| formula | space group | functional | volume [Å³ per atom] | experiment |
|---|---|---|---|---|
| BiPd<sub>4</sub>Sr<sub>2</sub>Sb<sub>3</sub> | P-4m2, No. 115 | DFT-r2SCAN | 23.9 | - |
| Ni<sub>3</sub>Fe | Cmmm, No. 65 | DFT-r2SCAN | 10.9 | Ni3Fe (Pm-3m): volume 11.14 Å³/atom (diffraction) |
| TiCu<sub>2</sub>Se<sub>3</sub> | P2<sub>1</sub>/m, No. 11 | r2SCAN+rVV10 | 20.2 | - |
| IrK<sub>2</sub>Br<sub>4</sub>Cl<sub>2</sub> | C2/m, No. 12 | r2SCAN+rVV10 | 27.8 | - |
| Sc<sub>6</sub>As<sub>2</sub>TeSe<sub>3</sub> | C2/m, No. 12 | DFT-r2SCAN | 21.4 | - |
| PtLaSiN | P4/nmm, No. 129 | DFT-r2SCAN | 16.8 | - |
| LiK<sub>5</sub>Ge<sub>2</sub>O<sub>7</sub> | P2<sub>1</sub>/c, No. 14 | DFT-r2SCAN | 16.4 | - |
| CdF<sub>4</sub> | C2/m, No. 12 | r2SCAN+rVV10 | 13.1 | - |
| Pd<sub>3</sub>Ba<sub>3</sub>Ge | Cmcm, No. 63 | DFT-r2SCAN | 27.6 | - |
| Au<sub>4</sub>Pd<sub>8</sub>La | I4/mmm, No. 139 | DFT-r2SCAN | 17.6 | - |
| La2Ir4SnGe3 | P-4m2 | DFT-r2SCAN | 19.4 | - |
| Mg<sub>3</sub>YLa<sub>4</sub> | P4/mmm, No. 123 | DFT-r2SCAN | 32.8 | - |
| TcTl<sub>2</sub>Br<sub>2</sub>F<sub>4</sub> | C2/m, No. 12 | r2SCAN+rVV10 | 21.0 | - |
| InRhYb | Pnma, No. 62 | DFT-r2SCAN | 21.0 | volume 20.30 Å³/atom (diffraction) |
| Ga<sub>3</sub>Au<sub>3</sub>La | Pmmn, No. 59 | DFT-r2SCAN | 19.7 | - |
| Tl5AsSe4Br2 | Amm2 | r2SCAN+rVV10 | 32.2 | - |
| SnTlCsO<sub>3</sub> | C2/c, No. 15 | DFT-r2SCAN | 22.1 | - |
| HfZrPt4Al2 | P-6m2 | DFT-r2SCAN | 17.0 | - |
| ScFe8Al3 | P3m1 | DFT-r2SCAN | 13.2 | - |
| PuMgBa<sub>2</sub>O<sub>6</sub> | Fm-3m, No. 225 | r2SCAN+U | 14.5 | - |
| NpU<sub>2</sub>Rb<sub>3</sub>O<sub>9</sub> | P-3m1, No. 164 | r2SCAN+U | 16.2 | - |
| Rb<sub>2</sub>Si<sub>3</sub>B<sub>2</sub>O<sub>10</sub> | Fdd2, No. 43 | DFT-r2SCAN | 13.0 | - |
| ZnCuNi<sub>14</sub> | Amm2, No. 38 | DFT-r2SCAN | 10.7 | - |
| CaPdAuGa2 | I-4m2 | DFT-r2SCAN | 19.6 | - |